Calculated properties

With GGA-PBE, we obtain for tetragonal tungsten disilicide(110) (11.4 Å slab) an electronic DOS in a window of about ±0.2 eV centered on the Fermi energy of 0.501 states/eV per atom.
With PBE+D3(BJ), we obtain for V_Hg^0 (site 5 of 6) in Hg6Se5Te in P3m1, #156 (supercell size: 36 atoms) a largest single-site spin moment (m_max) of 0.000 μB.
Calculations on the (11-20) surface of InGaPSb in P3m1 (6.4 Å film) with GGA-PBE yield a surface energy of 0.26 J/m^2.
With rev-vdW-DF2, we obtain for a sheet of Zn2PI in R3m (1 layer) (remark: doubtful) a CBM depth below vacuum of 2.99 eV.
Calculations on a two-dimensional (2D) nanosheet of HfSTe in P3m1, #156 (2 ML) with PBE+D3(BJ) yield a mean nearest-neighbor separation of 2.649 angstrom, a thickness between the outermost atoms of 9.496 angstrom and an average interlayer spacing of 6.269 angstrom.
Calculations on CoNiAl(11-20) in P3m1, #156 (5.2 Å slab) with GGA-PBEsol yield a surface energy of 2.01 J/m^2.
With WC, we obtain for hcp ruthenium(0001) (10.7 Å slab) (remark: doubtful: it includes the strain energy of another functional's geometry) a surface energy of 3.03 J/m^2.
Calculations on Mg_Cd^0 in MgCdTe2 in R3m, #160 (supercell size: 28 atoms) with GGA-PBE yield a calculated widest band gap in the vicinity of the Fermi level of 1.372 eV and a calculated HOMO-LUMO gap of 1.372 eV.
With GGA-PBEsol, we obtain for the (10-11) surface of AlB2 (aluminum diboride) in P6/mmm, #191 (12.2 Å slab) a surface energy of 1.75 J/m^2.
Calculations on P_Si (next to 2 C) in Si3C in P-4m2, #115 (with 4.17% phosphorus) with GGA-PBE yield an electronic DOS in a window of about ±0.4 eV centered on the Fermi energy of 0.116 states/eV per atom.
With r2SCAN+D3(BJ), we obtain for Lu_Zr in PbFCl-type zirconium oxysulfide (1 of 8 replaced) a substitution energy of 0.72 eV.
With SevenNet-0 (machine-learned potential), we obtain for CsRbNa2H4O4 in Cm, #8 an enthalpy of formation of -1.30 eV/atom.
Calculations on RuNiGe2(001) in P2_1/m, #11 (18.9 Å slab) with r²SCAN yield a vacuum work function of 4.59 eV.
With SCAN, we obtain for In2Ga2Sb3P in Fmm2, #42 (remark: doubtful: it includes the strain energy of another functional's geometry) an enthalpy of formation of -0.18 eV/atom.
With LDA, we obtain for Pt2GeSi in P2_1/m, #11 (remark: doubtful: it includes the strain energy of another functional's geometry) an enthalpy of formation of -0.61 eV/atom.
With GGA-PBEsol, we obtain for ilmenite-type nickel titanate(0001) (4.5 Å slab) (remark: not the ground state) a largest single-site spin moment (m_max) of 1.467 μB.
Calculations on the (110) surface of hawleyite (cadmium sulfide) (14.4 Å slab) with LDA yield an E_vac − E_VBM of 6.04 eV. Measurements on CdS (phase not stated) find an ionisation energy of 6.7 eV (single crystal, (110) face, 1x1 surface).
Calculations on FeB-type hafnium monosilicide(100) (17.0 Å slab) with GGA-PBE yield a vacuum work function of 2.76 eV.
Calculations on the (11-20) surface of MnZnS2 in P3m1 (5.8 Å film) with GGA-PBEsol (remark: not the ground state) yield a CBM depth below vacuum of 4.61 eV.
With r²SCAN, we obtain for rock salt scandium nitride a calculated VBM–CBM gap of 0.29 eV. In the lab, it shows a band gap of 1.2 eV (rock salt, ARPES).
Calculations on the (100) surface of CoPtGeSi in P21 (14.3 Å film) with GGA-PBEsol (remark: doubtful: the k-mesh, or the interpolation on it, may be too coarse) yield an electronic DOS in a window of about ±0.2 eV centered on the Fermi energy of 0.542 states/eV per atom.
Calculations on Ag2AlGaTe4 in I-4 with PW91 yield an average volume per atom of 32.0 Å^3/atom.
With GGA-PBEsol, we obtain for Au_Li in LiPd2Sn in Fm-3m, #225 (1 of 8 replaced) a substitution energy of 0.99 eV.
With GGA-PBEsol, we obtain for BeOs2Si in Fm-3m, #225 a cell length a of 5.728 angstrom, a density of 14.76 g/cc, a mean nearest-neighbor separation of 2.480 angstrom and a smallest interatomic separation of 2.480 angstrom.
With LDA, we obtain for rutile titanium dioxide(100) in P4_2/mnm, #136 (4.6 Å slab) an E_vac − E_VBM of 8.30 eV. As measured, TiO2 (P42/mnm) has an ionisation energy of 7.57 eV (single crystal, (001) face, UPS work function plus XPS valence-band edge).
Calculations on Cd2Mg6Hg2S8TeSe in Pm, #6 with r2SCANh (remark: doubtful: it includes the strain energy of another functional's geometry) yield an E_mix (ref. Cd2Hg8S8TeSe and Cd2Mg8S8TeSe, both Pm) of -1.729 meV/atom.
Calculations on 4H-silver with PET-OMat-S (machine-learned potential) yield an average volume per atom of 17.8 Å^3/atom. In the lab, it shows a volume of 18.04 Å³/atom (diffraction).
Calculations on Ba2CuO3 in Immm, #71 with vdW-DF-cx yield an electronic DOS in a window of about ±0.4 eV centered on the Fermi energy of 0.124 states/eV per atom.
Calculations on O_i^0 in In3GaSe4 in P3m1, #156 (supercell size: 32 atoms) with HSE06@PBE yield a calculated widest band gap in the vicinity of the Fermi level of 1.154 eV and a calculated HOMO-LUMO gap of 1.154 eV.
With LDA, we obtain for a two-dimensional (2D) nanosheet of Sc2Sb2S3Te3 in Cm, #8 (number of layers: 1) an E_vac − E_VBM of 5.35 eV.
With LDA, we obtain for V_As^0 (site 1 of 2) in Ga5P2As3 in Cm, #8 (supercell size: 30 atoms) (remark: doubtful: the moment doesn't fit the electron count, so bands are partly filled on this k-mesh) a net magnetic moment of the simulation cell (spin only) of 0.705 μB and a largest single-site spin moment (m_max) of 0.087 μB.
Calculations on Cd4SeS3 in P-43m, #215 with GGA-PBE yield a K_0 of 53 GPa.